PBE0-1/3 gives rhombohedral LiThNSe [R-3m] (+6.75% shear strain between [11-20] and [1-100]) a calculated band gap E_g of 4.05 eV.

r2SCAN+SOC gives AgCuBi2Se4 [I-4] (at 4 GPa) an average volume per atom of 27.8 Å^3/atom.

r2SCAN+rVV10+SOC gives KTlS [P21/m] a formation energy of -0.89 eV per atom.

DFT-PBEsol predicts that tetragonal ZrNbSi2Sb2 [P4mm] (remark: without LO-TO splitting) has a maximum zone-center phonon frequency (no LO-TO splitting) of 338 cm⁻¹.

MACE-MPA-0 (machine-learned potential) predicts that HgSn4S5 [R-3m] (on the lattice of PbSn4S5) (remark: without LO-TO splitting) has a maximum zone-center phonon frequency (no LO-TO splitting) of 206 cm⁻¹.

PET-OMAD-S (machine-learned potential) predicts that SrAl2SiSn [P3m1] has a VRH shear modulus G of 15.00 GPa, an E_VRH of 40.72 GPa, a C11 of 80.47 GPa, a C12 of 36.06 GPa, a C13 of 32.38 GPa and a C33 of 66.76 GPa.

r2SCAN+SOC gives V2Sn [I4/mmm] (at 3 GPa) an average volume per atom of 15.4 Å^3/atom.

PET-OMat-S (machine-learned potential) gives hexagonal Ta2Zr2VN5 [P-6m2] a lowest optical phonon frequency at Γ (imaginary shown as negative) of 71.20 cm⁻¹.

r2SCAN+rVV10 gives Zr2InS [R3m] a formation energy of -1.09 eV per atom.

DFT-PBEsol predicts that RbCa2TaO5 [Immm] has an average volume per atom of 14.5 Å^3/atom.

DFT-PBEsol gives BaCaMgTe3 [Cmcm] (-3% biaxial strain in the (100) plane) a strain energy per atom of 8.913 meV atom⁻¹ and an average of the two in-plane principal stresses (tension taken as positive) of -1.493 GPa.

r2SCAN+D3(BJ) predicts that monoclinic In2Ga2Te5Se [Cm] has a nearest-neighbor distance averaged over Se atoms of 2.519 Å and a nearest-neighbor distance averaged over Te atoms of 2.621 Å.

HISS+SOC gives Zn2SnTe3Se [Cm] an average volume per atom of 30.3 Å^3/atom.

DFT-PBEsol gives Sr3SeTe2 [P-3m1] a Debye temperature from elastic wave velocities of 225.9 K.

DFT-PBEsol predicts that BeMg3SeTeS2 [Cm] (+1.6% uniaxial strain along [010]) has a calculated direct band gap of 2.547 eV.

PET-OMAD-S (machine-learned potential) predicts that trigonal BaSrSeSO8 [P3m1] (+1% biaxial strain in the (10-10) plane) has a strain energy per atom of 0.149 meV atom⁻¹ and an average of the two in-plane principal stresses (tension taken as positive) of 0.678 GPa.

DFT-PBEsol predicts that orthorhombic TaVN2 [Pmm2] has a formation energy of -1.30 eV per atom.

DFT-PBEsol predicts that La2MnO2 [I4/mmm] (remark: not the ground state) has a lowest optical phonon frequency at Γ (imaginary shown as negative) of 91.40 cm⁻¹.

hybrid DFT (HSE06) predicts that monoclinic KTlCu4Nb2S8 [Pm] has a calculated band gap E_g of 2.58 eV.

hybrid DFT (HSE06) predicts that tetragonal Sr2Ca2Bi2S [I4/mmm] (-1.5% uniaxial strain along [001]) has an average volume per atom of 33.6 Å^3/atom.

MS1 predicts that CaMg2Cu2 [I4/mmm] has a N(E) within ~0.2 eV of E_F of 0.446 states/eV per atom.

PET-OMat-S (machine-learned potential) predicts that orthorhombic TiMo5 [Cmmm] (remark: without LO-TO splitting) has a maximum zone-center phonon frequency (no LO-TO splitting) of 272 cm⁻¹.

r2SCAN+D3(BJ)-ATM gives YTiNO2 [I212121] an average volume per atom of 11.4 Å^3/atom.

HSE06+D3 predicts that trigonal AlAsSiSe [P3m1] (-1% uniaxial strain along [11-20]) has an average volume per atom of 24.2 Å^3/atom.

r2SCAN+D3(BJ) predicts that trigonal CsTiO6I [P312] (-1% biaxial strain in the (0001) plane) has an average volume per atom of 17.1 Å^3/atom.

HISS gives monoclinic Ca4PBiBr2 [P2/m] a calculated direct band gap of 1.425 eV.

hybrid DFT (HSE06) gives LiNbO3-type lithium tantalate an average volume per atom of 10.5 Å^3/atom. When LiTaO3 (R3c) is measured, the volume is 10.57 Å³/atom (293 K, diffraction).

MACE-MPA-0 (machine-learned potential) predicts that orthorhombic Mg4ZnS2Te3 [Imm2] has an average volume per atom of 28.9 Å^3/atom.

DFT (r2SCAN) gives monoclinic Sc2Ti2O7 [C2/m] a ρ_calc of 3.434 g cm⁻³, an average nearest-neighbor distance of 1.872 Å, a length of lattice vector a of 6.365 Å, a length of lattice vector b of 8.892 Å, a cell length c of 5.171 Å and a conventional-cell β of 100.4 deg.

DFT-PBEsol predicts that orthorhombic InGa3P2Sb2 [Amm2] has a formation energy of -0.15 eV per atom.

hybrid DFT (HSE06) gives hexagonal Lu2In [P6_3/mmc] a formation energy of -0.42 eV per atom.

r2SCAN-L gives orthorhombic Cs2La2ZnCdTe6 [Amm2] (remark: doubtful: it includes the strain energy of another functional's geometry) an enthalpy of mixing ΔH_mix from the Cmcm end members CsLaCdTe3 and CsLaZnTe3 of 0.617 meV atom⁻¹.